DFT results

r2SCAN+rVV10 run on YRuPbSi (P2_1/m) finished: mean atomic volume = 21 Å^3/atom
DFT-LDA run on UPdIn (P-62m) finished: mean atomic volume = 20 Å^3/atom
r²SCAN run on SrPdRuGe2 (I-4m2) finished: mean atomic volume = 19 Å^3/atom
PET-OMat-S (machine-learned potential) run on Sr4Pd6Zn2Al7Ga (I-42m) finished: mean atomic volume = 21 Å^3/atom
GGA-PBEsol run on barium dicarbide (BaC2) (C2/c) finished: mean atomic volume = 23 Å^3/atom
HSE run on MgHgZn2Se4 (I-4) finished: mean atomic volume = 25 Å^3/atom
Stillinger-Weber (force field) run on Zn2Hg3SeTe4 (C2) finished: mean atomic volume = 30 Å^3/atom
r²SCAN run on Ca6HfS8 (Fm-3m) finished: mean atomic volume = 24 Å^3/atom
GGA-PBEsol run on Sc2Rh4TlAl (P4/mmm) finished: mean atomic volume = 16 Å^3/atom
r²SCAN run on IrGeP (Pmn2_1) finished: mean atomic volume = 16 Å^3/atom
GGA-PBEsol run on KRb3Te2Br8I4 (Pm) finished: mean atomic volume = 37 Å^3/atom
r²SCAN run on ScHfCoZn (P4mm) finished: mean atomic volume = 17 Å^3/atom
GGA-PBEsol run on Fe4Co8In3Ga (Pm-3m) finished: mean atomic volume = 12 Å^3/atom
HISS run on Co2C (Pnnm) finished: mean atomic volume = 8 Å^3/atom [measured: volume = 9.38 Å³/atom (diffraction)]
PET-OMat-S (machine-learned potential) run on Ba2ZnHg3Al2Ge2 (C2) finished: mean atomic volume = 25 Å^3/atom
GGA-PBEsol run on HfTi3Ga2Si4 (Cm) finished: mean atomic volume = 15 Å^3/atom
r²SCAN run on D03 Fe3Ni finished: mean atomic volume = 12 Å^3/atom
GGA-PBEsol run on Ti3Se (Cmcm) finished: mean atomic volume = 16 Å^3/atom
HSE run on ordered Hf0.5Ti0.5Te (P-62m) finished: mean atomic volume = 22 Å^3/atom
SOGGA run on TaRuRh2 (Cmcm) finished: mean atomic volume = 14 Å^3/atom
r²SCAN run on KCrOsO6 (P312) (remark: not the ground state) finished: mean atomic volume = 15 Å^3/atom
rev-vdW-DF2 run on Sb7As (Fmm2) finished: mean atomic volume = 30 Å^3/atom
HSE run on RbLiSnF6 (P312) finished: mean atomic volume = 17 Å^3/atom
r²SCAN run on ScRuSi (P-62m) finished: mean atomic volume = 15 Å^3/atom
rev-vdW-DF2 run on tetragonal bismuth(III) oxybromide finished: mean atomic volume = 21 Å^3/atom [measured: volume = 20.64 Å³/atom (diffraction)]
r2SCAN+rVV10 run on BeGeN2 (Pna2_1) finished: mean atomic volume = 9 Å^3/atom
r²SCAN run on VW4Si10 (Fmmm) finished: mean atomic volume = 13 Å^3/atom
GGA-PBEsol run on ScLaSe3 (P2_1/m) finished: mean atomic volume = 26 Å^3/atom
MACE-MPA-0 (machine-learned potential) run on FeNiB2 (P2_1/m) finished: mean atomic volume = 8 Å^3/atom
SevenNet-l3i5 (machine-learned potential) run on Co4Cu (I4/m) finished: mean atomic volume = 11 Å^3/atom
GGA-PBEsol run on Y2Sc2BiTe3 (Cmmm) finished: mean atomic volume = 27 Å^3/atom
EAM (force field) run on Ag8Cu (C2/m) finished: mean atomic volume = 17 Å^3/atom